Calculated properties

| Compound | Symmetry | System | Functional | Remark | Highest zone-center phonon frequency [cm⁻¹] | lab value |
|---|---|---|---|---|---|---|
| In4As2PSb | I-4, No. 82 | - | PBEsol | without LO-TO splitting | 293 | - |
| Cu2MgO4 | Pmna, No. 53 | - | PBEsol | without LO-TO splitting | 729 | - |
| Si2Te | Cmcm, No. 63 | P = 2 GPa | rVV10 | without LO-TO splitting | 484 | - |
| ordered In0.75Ga0.25Sb | I-42m, No. 121 | - | PET-OMat-S (machine-learned potential) | without LO-TO splitting | 187 | - |
| LaMo2Si2C | P4/mmm | - | PBEsol | without LO-TO splitting | 551 | - |
| H | P6_3/mmc, No. 194 | P = 4 GPa | PET-MAD-S 1.6+D3(BJ) (machine-learned potential) | without LO-TO splitting | 4559 | - |
| AsTeCl | P63mc | - | PET-MAD-S 1.6+D3(BJ) (machine-learned potential) | without LO-TO splitting | 271 | - |
| PdRuTi4 | P4/mmm, No. 123 | -3% (001) biaxial strain | PBEsol | without LO-TO splitting | 330 | - |
| Al2MgO4 spinel | Fd-3m, No. 227 | -3% (110) biaxial strain | r2SCAN | without LO-TO splitting | 813 | unstrained Al2MgO4 (cubic spinel, Fd-3m): highest zone-centre phonon = 768 cm⁻¹ (single crystal, confocal Raman) |
| TaP | I4_1md, No. 109 | - | LDA | without LO-TO splitting | 415 | highest zone-centre phonon = 411 cm⁻¹ (single crystal, Raman at room temperature) |
| HfCa6O8 | Fm-3m, No. 225 | - | HSE06 | without LO-TO splitting | 625 | - |
| V2Ta2CN3 | Pm, No. 6 | - | MACE-MPA-0 (machine-learned potential) | without LO-TO splitting | 571 | - |
| SnIrCa | P4/nmm, No. 129 | +3% biaxial (001) strain at constant perpendicular cell length | PET-OMat-S (machine-learned potential) | without LO-TO splitting | 185 | - |
| Sc2O2S | P-3m1, No. 164 | - | N12 | without LO-TO splitting | 498 | - |
| Sb2S2Se | R-3m, No. 166 | - | HSE06+D3 | without LO-TO splitting | 294 | - |
| InCaN | P4/nmm, No. 129 | - | PBEsol | without LO-TO splitting | 631 | - |